First-principles data

r2SCAN gives TaCuS2 [R3m] a mass density of 7.90 g/cm^3, a signed distance to the hull of all other phases (positive above) of 57 meV atom⁻¹, an E_coh of 5.34 eV atom⁻¹ and a density of states at the Fermi energy of 0.02 per eV per atom. HSE06 gives gamma-WAg2O4 a calculated bandgap of 3.29 eV. Experimentally, it has a band gap of 3.21 eV (powder, diffuse reflectance). r2SCAN gives Ni2CuO4 [P-1] a maximum local moment m_max of 1.52 μ_B, a saturation magnetization of 0.00 T and an abs(P(E_F)) of 0.0 %. r2SCAN+U gives Fe2MnO2F4 [P42/mnm] a total magnetic moment per atom of 0.00 μB per atom.